Computed values

At the hybrid DFT (HSE06) level, L12 Ni3Al ((001) biaxial strain, ε = -1%) shows an average DOS within approximately ±0.2 eV of the Fermi level of 0.213 states/eV per atom, a spin polarization around the Fermi energy of 14.52 % and a maximum local spin moment of 0.564 μB. As measured, unstrained Ni3Al (cubic Cu3Au type (L1_2), Pm-3m) has an ordered moment of 0.075 μB (for Ni, magnetisation).
At the DFT (LDA) level, cubic Cd3SbCl3 (Pm-3m, #221) (in the Cd3SbBr3 lattice) shows an average DOS within approximately ±0.2 eV of the Fermi level of 0.129 states/eV per atom.
According to hybrid DFT (HSE06), hexagonal MgHf2B6 (P6/mmm, #191) has an average DOS within approximately ±0.2 eV of the Fermi level of 0.132 states/eV per atom.
According to DFT (r2SCAN), rhombohedral TiScBr6 (R-3, #148) (remark: doubtful: the run may have ended in a false, metastable or unconverged electronic or spin state) has an average DOS within approximately ±0.2 eV of the Fermi level of 0.601 states/eV per atom.